First-principles data

At the r2SCAN level, Ni3Ru2 (Cmcm) shows a volume of 11.8 Å3/atom.

At the r²SCAN+rVV10 level, CdIn2F4 (I4/mmm, #139) shows a volume of 18.3 Å3/atom.

According to r2SCAN, Mn3FeGe2 (Ibam, #72) has a volume of 14.6 Å3/atom.

At the r²SCAN+rVV10 level, NdBi (Fm-3m) shows a volume of 33.9 Å3/atom. Experiment gives NdBi (Fm-3m) a volume of 33.14 Å³/atom (diffraction).

At the r2SCAN level, Hf15TcO32 (P1, #1) shows a volume of 11.5 Å3/atom.

According to r2SCAN, TaW3BeB3 (Pmm2, #25) has a volume of 10.8 Å3/atom.

According to HSE06+D3, Ta3TeI4Br3 (P3m1) (no spin) has a volume of 28.1 Å3/atom.

At the r2SCAN level, Zr3TlN (Pm-3m, #221) (no spin) shows a volume of 18.4 Å3/atom.

At the r2SCAN level, Ba2GeSe (C2/m, #12) shows a volume of 36.9 Å3/atom.

At the r²SCAN+rVV10 level, Rb2BaNb2O7 (I4/mmm, #139) shows a volume of 15.3 Å3/atom.

At the r2SCAN level, ScZrN2 (R-3m, #166) shows a volume of 11.7 Å3/atom.

According to r2SCAN, Na4AlZrSi2O8(PO4) (Cc, #9) has a volume of 12.1 Å3/atom.

At the r2SCAN level, SrAl4O7 (strontium dialuminate) (C2/c, #15) shows a volume of 13.1 Å3/atom. As measured, SrAl4O7 (C2/c) has a volume of 13.03 Å³/atom (diffraction).

According to r2SCAN, ZrMnPt6 (Fm-3m) has a volume of 15.7 Å3/atom.

At the r2SCAN level, Sc5Ru4Au (P4/mmm) shows a volume of 16.8 Å3/atom.

According to HSE06+D3, Zn4(P2S6)3 (C2/m, #12) has a volume of 21.5 Å3/atom. As measured, it has a volume of 22.62 Å³/atom (diffraction).

At the r2SCAN level, BaAl3Sn (I4mm, #107) shows a volume of 25.5 Å3/atom.

At the r2SCAN level, HfSn11O24 (Pmmm, #47) shows a volume of 12.1 Å3/atom.

According to PBEsol, alpha-Ti2Se has a volume of 15.7 Å3/atom. Experiment gives it a volume of 16.46 Å³/atom (diffraction).

According to r2SCAN, CaAg2Ga (Pnma, #62) has a volume of 20.7 Å3/atom.

At the r²SCAN+U+rVV10 level, Ni(OH)F (R3m, #160) shows a volume of 9.6 Å3/atom.

According to r2SCAN, Sr2Rh3P3 (Immm, #71) has a volume of 18.1 Å3/atom.

According to r2SCAN, KCuPdSe5 (P21/m) has a volume of 24.9 Å3/atom.

At the r2SCAN level, Y3In5S12 (P21/m) shows a volume of 22.6 Å3/atom.